AuNiPdPt in Cm, no. 8
functional: DFT (PBEsol)
maximum atom-resolved spin moment: 0.791 Bohr magnetons

1T-Li2MnO2
functional: DFT (PBE)
maximum atom-resolved spin moment: 4.268 Bohr magnetons

MnBi2Te4 in R-3m, sheet, 1 layer
functional: TPSS
maximum atom-resolved spin moment: 4.188 Bohr magnetons

alpha-trilithium nitride, neutral missing N atom (V_N), supercell size: 32 atoms
functional: r2SCAN meta-GGA
maximum atom-resolved spin moment: 0.041 Bohr magnetons

O8RuTaZr2 in Imm2, no. 44
functional: SCAN
maximum atom-resolved spin moment: 0.825 Bohr magnetons

manganous oxide (MnO) in R-3m, no. 166
functional: AM05
maximum atom-resolved spin moment: 4.029 Bohr magnetons
observed: ordered moment 4.61 μB (for Mn, 2 K, neutron powder diffraction)

Al3As3In2P2 in Cm, no. 8, neutral missing Al atom (V_Al) (next to 1 As and 3 P), supercell size: 30 atoms
functional: DFT-LDA
maximum atom-resolved spin moment: 0.123 Bohr magnetons

ClINi in R3m, no. 160
functional: PBE+D3(BJ)
maximum atom-resolved spin moment: 1.316 Bohr magnetons

2H-barium manganese trioxide (11-20) surface in P63/mmc, no. 194, 8.6 Å thick film
functional: DFT (PBE)
remark: not the ground state
maximum atom-resolved spin moment: 2.332 Bohr magnetons

I2Li4PbSe2 in P4/mmm, no. 123, Te-on-I substitution (Te_I) (8-fold site), site fraction 1/8
functional: MS2
maximum atom-resolved spin moment: 0.066 Bohr magnetons

hexagonal barium diiodide, Se-on-I substitution (Se_I) (4-fold site), x_Se = 16.7%
functional: DFT (PBE)
remark: doubtful
maximum atom-resolved spin moment: 0.249 Bohr magnetons

O4TiV (010) surface in Cmmm, no. 65, 6.6 Å thick film
functional: DFT (PBE)
maximum atom-resolved spin moment: 0.756 Bohr magnetons

HfO8TiZr2 in Fmm2, no. 42, H-on-O substitution (H_O) (4-fold site), site fraction 1/16
functional: r2SCAN+D3(BJ)-ATM
remark: doubtful: differences from other cells or methods may come from unequal k-meshes, smearings or other settings
maximum atom-resolved spin moment: 0.625 Bohr magnetons

EuO in Fm-3m, (110) surface, 7.0 Å film
functional: DFT (PBEsol)
maximum atom-resolved spin moment: 6.536 Bohr magnetons

Br4CoNi in C2/m, no. 12
functional: DFT-LDA
maximum atom-resolved spin moment: 2.371 Bohr magnetons

Al2EuSi2 (11-20) surface in P-3m1, no. 164, 6.3 Å thick film
functional: DFT (PBE)
maximum atom-resolved spin moment: 6.589 Bohr magnetons